Simulation summary

In5As3Se3(10-11) surface in P31m, trigonal
functional: r2SCAN
specific surface energy: 0.56 J/m²

CuZr in P2_1/m, monoclinic
functional: r2SCAN+rVV10
D_calc: 7.45 g/cm3
E_compound − E_competing phases: 31 meV atom⁻¹
energy of cohesion: 5.19 eV atom⁻¹
density of states at the Fermi energy: 0.83 per eV per atom
measured: CuZr (amorphous): density 7.3 g/cm³ (melt-spun metallic glass ribbon)

CuN3 in I4_1/amd, tetragonal
functional: HSE06
computed Eg (direct): 2.04 eV
measured: CuN3 (I41/a): band gap 4.17 eV

RhCa in Cmcm, orthorhombic
functional: r2SCAN
remark: the magnetic order is undecided
magnetic moment: 0.00 Bohr magnetons per atom

Bi3Sr5 in P6_3/mcm, hexagonal
functional: r2SCAN
computed band gap Eg: 0.00 eV

BiLaOSe2 in P4/nmm, tetragonal
functional: r2SCAN+rVV10
magnetic moment: 0.00 Bohr magnetons per atom

CaSb2Te4 in R-3m, rhombohedral
functional: r2SCAN
formation energy per atom: -0.60 eV atom⁻¹

ZnVZr in I4/mmm, tetragonal
functional: r2SCAN+rVV10
magnetic moment: 0.00 Bohr magnetons per atom

SmYCo4 in F-43m, (111) surface
functional: r2SCAN
r2SCAN-calculated fluorine adsorption energy ΔE_F: -2.538 eV

HfZn in Pm-3m
functional: r2SCAN+rVV10
elongation of the Wulff polyhedron: 1
particle flatness (Wulff model): 1
area fraction of the dominant facet family in the Wulff shape: 38.9 %
weighted surface energy of the Wulff shape: 2.28 J/m²
formation energy of a 5 nm nanoparticle: 0.062 eV atom⁻¹
Wadell sphericity of the Wulff polyhedron: 0.98

Ag2InGaTe2Se2 in C2
functional: r2SCAN
G-modulus: 15 GPa
modulus of elasticity: 41 GPa

In2Cd3S6 in P3m1, trigonal
functional: r2SCAN+rVV10
mean atomic volume: 24.4 Å^3/atom

TaSr2Na3O6 in Fddd, orthorhombic
functional: r2SCAN
mean atomic volume: 14.2 Å^3/atom

Ba4AlSi3 in Pmm2, interstitial Be
functional: r2SCAN
binding energy Eb of one inserted Be atom: -1.31 eV
relaxation volume Ω_rel of an interstitial beryllium atom: 7.0 Å^3
Be-induced change in net cell magnetic moment (one atom added): -5.13 μB

BiGeTe3 in R-3, rhombohedral
functional: rev-vdW-DF2
formation energy per atom: -0.14 eV atom⁻¹

Bi2CaNa in P4/mmm, tetragonal
functional: r2SCAN
formation energy per atom: -0.65 eV atom⁻¹

In2PbO5 in Pnma, orthorhombic
functional: HSE06
magnetic moment: 0.00 Bohr magnetons per atom

Ca3(BO3)As in P63/mmc
functional: r2SCAN+rVV10
formation energy per atom: -2.66 eV atom⁻¹

ordered Sn0.75Si0.25 in P-4m2, tetragonal
functional: r2SCAN+rVV10
mean atomic volume: 30.7 Å^3/atom

GaPtLaH2 in P6_3/mmc, hexagonal
functional: r2SCAN
G-modulus: 32 GPa
modulus of elasticity: 87 GPa

Pt3TiSc2 in P4/mmm, tetragonal
functional: PBEsol
G-modulus: 39 GPa
modulus of elasticity: 109 GPa

Hg3TeS2 in C2, monoclinic
functional: r2SCAN+rVV10
bulk elastic modulus: 23 GPa

Ag2CeSi2 in I4/mmm, tetragonal
functional: r2SCAN
mean atomic volume: 19.3 Å^3/atom
measured: volume 19.19 Å³/atom (diffraction)

ordered V3Ge0.5Si0.5 in Pm-3, cubic
functional: r2SCAN
remark: the magnetic order is undecided
magnetic moment: 0.17 Bohr magnetons per atom